Simulation summary

Crystal, Symmetry, Case, Functional, Volume per atom [Å3/atom], experiment
NaBBr4, Cmcm, -, rev-vdW-DF2, 28.7, -
intermetallic CaCd3In4, P4/mmm, -, DFT-PBE, 25.6, -
yttrium ruthenium arsenide YRu2As2, I4/mmm, -, DFT-r2SCAN, 17.5, -
intermetallic LaNiCu4, P-6m2, -, DFT-r2SCAN, 15.1, -
mercury molybdenum oxide Hg2MoO4, Pnna, no spin, r²SCAN+rVV10, 18.1, -
rubidium zinc telluride Rb2ZnTe2, Pmmn, -, r²SCAN+rVV10, 38.5, -
palladium gold hydride Pd2AuH2, Imm2, -, DFT-r2SCAN, 11.0, -
Sc(CN2)F, Pmmm, -, DFT-r2SCAN, 14.3, -
intermetallic YbTh, Pm-3m, -, r²SCAN+rVV10, 31.0, -
actinium scandium sulfide AcScS3, Pnma, -, DFT-r2SCAN, 22.9, -
Zn4BeO5, I-4, -, DFT-r2SCAN, 10.6, -
lithium magnesium oxide Li2Mg2O3, P-3m1, -, DFT-HSE06, 8.7, -
Be(SCN)2, C2, -, DFT (LDA), 17.4, -
LiAlSiSe4, I222, -, r²SCAN+rVV10, 25.3, -
TaWO5I, Cm, -, r²SCAN+rVV10, 16.2, -
Sc4AgC2I, R-3m, -, r²SCAN+rVV10, 17.9, -
K2Si2O5, Cc, -, DFT-r2SCAN, 15.3, "volume = 15.15 Å³/atom (150 K, diffraction)"
Lu2Rh, I4/mmm, -, DFT-r2SCAN, 23.0, -
cesium copper telluride CsCu3Te3, Pm-3n, -, r²SCAN+rVV10, 27.2, -
HfRe2, P63/mmc, -, DFT-r2SCAN, 17.1, -
Pb2YTaO6, Fm-3m, -, DFT-r2SCAN, 14.7, -
intermetallic LiNi2Al3, P-3m1, -, DFT-r2SCAN, 12.1, -
molybdenum oxide MoO3, Cc, -, DFT-r2SCAN, 13.6, MoO3 (Pnma): volume = 12.69 Å³/atom (diffraction)
barium magnesium germanide Ba4Mg3Ge20, Pm-3n, -, DFT-r2SCAN, 24.4, -
Nb6GeAs, Pm-3, -, DFT-r2SCAN, 16.9, -
lithium palladium germanide Li2PdGe2, I4_1/amd, -, DFT-r2SCAN, 15.8, -
rubidium gold iodide RbAuI3, C2/m, -, r²SCAN+rVV10, 39.7, "volume = 40.85 Å³/atom (295 K, diffraction)"
sodium indium hydride NaInH4, I4_1/a, -, DFT-r2SCAN, 13.3, -
intermetallic ScNiIr6, Fm-3m, -, DFT-PBEsol, 14.0, -
sodium gold selenide Na5AuSe12, P2_1, -, r²SCAN+rVV10, 26.0, volume = 26.40 Å³/atom (diffraction)
Zn4SbTe2Br, I-4, -, r²SCAN+rVV10, 28.1, -
BiSCl, Pnma, -, DFT-r2SCAN, 28.0, volume = 25.33 Å³/atom (diffraction)